boron nitride [P-6m2] was studied in DFT (LDA), where its VRH shear modulus G equals 99.10 GPa, its Hill-averaged Young's modulus equals 242.3 GPa, its C11 equals 931.7 GPa, its C12 equals 226.5 GPa and its C13 equals 0.55 GPa. Measurements on BN (cubic, F-43m) find a shear modulus of 405 GPa (polycrystal, 298 K). Measurements on BN (hexagonal, P63/mmc) find a Young's modulus of 35 GPa (ceramic, hot-pressed, perpendicular to pressing direction).
Within WC, a two-dimensional crystal of tin diselenide is found to have a theoretical energy band gap of 0.78 eV.
Within GW (G0W0@PBE), titanium dioxide-II [Pbcn] (uniaxial [001] strain of -1.5%) is found to have a theoretical energy band gap of 4.19 eV. In the lab, TiO2 (Pbcn) shows an optical gap of 3.18 eV (nanostructure, roughly, taken as an indirect gap, at an unstated temperature, by EELS and diffuse reflectance, on a nanocrystalline powder).
MoCo [P4/mmm] was studied in DFT (LDA), where its mean Fermi velocity ⟨vF⟩ equals 5.465 10⁵ m/s.
Within CHGNet 0.3.0 (machine-learned potential), hexagonal yttria [P-3m1] (+2% (10-10) biaxial strain, out-of-plane dimension fixed) is found to have a ΔE vs. the undeformed cell of 9.184 meV atom⁻¹ and an avg. in-plane stress (+ = tension) of 5.148 GPa.
Within DFT-PBEsol, Ge2HfSnO6 [I4mm] (at 6 GPa) is found to have a length of lattice vector a of 5.596 Å, a lattice constant c of 8.172 Å, a mass per unit volume of 6.987 g/cc, a ⟨dNN⟩ of 2.035 Å and an average nearest-neighbor distance at the 4-coordinate Ge site of 2.289 Å.
Fe5Co4Pt2Ni3 [P4mm] (uniaxial [001] strain of -3%) was studied in DFT-PBE, where its magnetization M equals 1.67 μB per atom.
In3Ga2Al3N8 [P3m1] (uniaxial [11-20] strain of +2.4%) was studied in DFT-PBE, where its average lateral strain equals -0.620 %.
GeTiO4 [P312] was studied in LAK (remark: doubtful: it includes the strain energy of another functional's geometry), where its enthalpy of formation equals -2.48 eV per atom.
Cd2STe [R-3m] was studied in DFT-r2SCAN (remark: doubtful: it includes the strain energy of another functional's geometry), where its enthalpy of formation equals -0.49 eV per atom.
A two-dimensional crystal of HfSSe (biaxially strained in plane by -1%) was studied in DFT-r2SCAN, where its ΔE vs. the undeformed cell equals 2.677 meV atom⁻¹ and its mean in-plane stress (σxx + σyy)/2 (negative in compression) equals -1.034 N/m.
Within CHGNet 0.3.0 (machine-learned potential), Ba2FeNbO6 [P4/mmm] is found to have a volume per atom of 14.0 Å^3/atom.
GeSi3 [P3m1] (+2.4% (0001) biaxial strain, out-of-plane dimension fixed) was studied in PBE0 (remark: doubtful: the step to a band edge, which was taken from another method's bands, may not hold here), where its theoretical direct band gap equals 1.664 eV.
Na2InCrO4 [C2/m] (-1.5% biaxial strain parallel to (001)) was studied in DFT-PBE, where its longest Cr bond length in the first coordination shell equals 2.070 Å and its strain along the (001) plane normal equals 0.823 %.
GaAlAsSb [P3m1] was studied in SevenNet-0+D3(BJ) (machine-learned potential) (remark: without LO-TO splitting), where its top zone-centre optical mode equals 311 cm^-1.
YTaO4 [Cmmm] was studied in SevenNet-l3i5 (machine-learned potential), where its lowest ω_opt(Γ) (< 0 if imaginary) equals -132.7 cm^-1.